[PBE+U] Sb2FeGaO6 (R3): magnetic moment per atom = 0.5 μB/atom
[PBE] GaFeO3 (R32), -2.4% biaxial strain in the (11-20) plane (remark: not the ground state): magnetic moment per atom = 1.0 μB/atom [lab value: unstrained GaFeO3 (orthorhombic Pc2_1n, Pna21): saturation moment per atom = 0.09 μB (ceramic, 5 K, vibrating sample magnetometry)]
[PBEsol] CdMnGeO4 (Imma): magnetic moment per atom = 0.0 μB/atom
[PBE+U] intermetallic Li3EuPt3Ni5 (R3m): magnetic moment per atom = 0.5 μB/atom
[PBE+U] magnesium thallium iron fluoride MgTl2FeF6 (Cmmm): magnetic moment per atom = 0.4 μB/atom
[HSE03] iron chromium oxide FeCr2O4 (Fd-3m): magnetic moment per atom = 0.3 μB/atom [lab value: saturation moment per atom = 0.12 μB (spinel, 4 K)]
[PBE+U] lithium manganese nickel oxide Li4Mn3NiO8 (C2/m): magnetic moment per atom = 0.8 μB/atom
[PBEsol] CdZnMn4O8 (F222), +3% biaxial strain in the (001) plane, other dimensions held: magnetic moment per atom = 0.0 μB/atom